Calculated properties

With LAK, we obtain for RuCrTa2 in No. 225 an atomic volume of 15.8 Å³/atom.
Calculations on AlIn2BN4 in No. 82 ([110] axis strained uniaxially by -1%) with DFT (r2SCAN) yield an atomic volume of 11.1 Å³/atom.
With optB88-vdW, we obtain for ordered Rb0.5Na0.5CaP in No. 99 an atomic volume of 30.3 Å³/atom.
Calculations on BiSbS2Te in No. 10 with HSE06+D3(BJ) yield an atomic volume of 26.3 Å³/atom.
Calculations on W5Ti3 in No. 229 with DFT (LDA) yield an atomic volume of 15.2 Å³/atom.
With DFT-PBEsol, we obtain for PbHg2S3 in Cc an atomic volume of 26.8 Å³/atom.
With TM, we obtain for Ta6GeSi2 in No. 189 an atomic volume of 16.3 Å³/atom.
Calculations on ordered Sr2Zn0.5Cd0.5Bi2 in No. 8 with r²SCAN+D3(BJ)-ATM+SOC yield an atomic volume of 34.2 Å³/atom.
Calculations on SiGe7 in P-4m2 (-2% uniaxial strain along [110]) with DFT (r2SCAN) yield an atomic volume of 22.2 Å³/atom.
Calculations on chalcopyrite silver aluminum selenide in No. 122 ([100] axis strained uniaxially by +1%) with r²SCAN+D4 yield an atomic volume of 24.3 Å³/atom. As measured, unstrained AgAlSe2 (I-42d) has a volume of 23.83 Å³/atom (diffraction).
Calculations on Pd3Pt3Cu2 in Immm with OFR2 yield an atomic volume of 14.0 Å³/atom.
With r²SCAN-L, we obtain for Pd5Sr in No. 191 an atomic volume of 19.0 Å³/atom. When it is measured, the volume is 18.37 Å³/atom (diffraction).
With DFT (LDA), we obtain for AlAgCd2Te4 in No. 121 an atomic volume of 30.9 Å³/atom.
Calculations on Ca2Ge3 in No. 12 with PET-OMat-S (machine-learned potential) yield an atomic volume of 24.8 Å³/atom.
With DFT-PBEsol, we obtain for ZnMgCdTe3 in No. 8 an atomic volume of 31.7 Å³/atom.
Calculations on BiCr2AgF8 in No. 97 with r²SCAN+rVV10 yield an atomic volume of 13.7 Å³/atom.
Calculations on Sr3PbSe4 in Pmmm with r²SCANh yield an atomic volume of 30.5 Å³/atom.
With GFN1-xTB (tight binding), we obtain for Ga2InPAs2 in No. 119 an atomic volume of 24.2 Å³/atom.
Calculations on SrBi2HfO6 in R3 with mBEEF yield an atomic volume of 16.1 Å³/atom.
Calculations on Pd2Re in No. 63 with HISS yield an atomic volume of 14.3 Å³/atom.
Calculations on SnCdTl2Te3Se in No. 8 with DFT (r2SCAN) yield an atomic volume of 30.6 Å³/atom.
Calculations on Ir3MnV2 in No. 123 with DFT-PBEsol yield an atomic volume of 13.6 Å³/atom.
Calculations on Mg4Zn3Ga in P4/mmm with DFT (r2SCAN) yield an atomic volume of 17.7 Å³/atom.
Calculations on HfSi3C4 in No. 160 with hybrid DFT (HSE06) yield an atomic volume of 11.6 Å³/atom.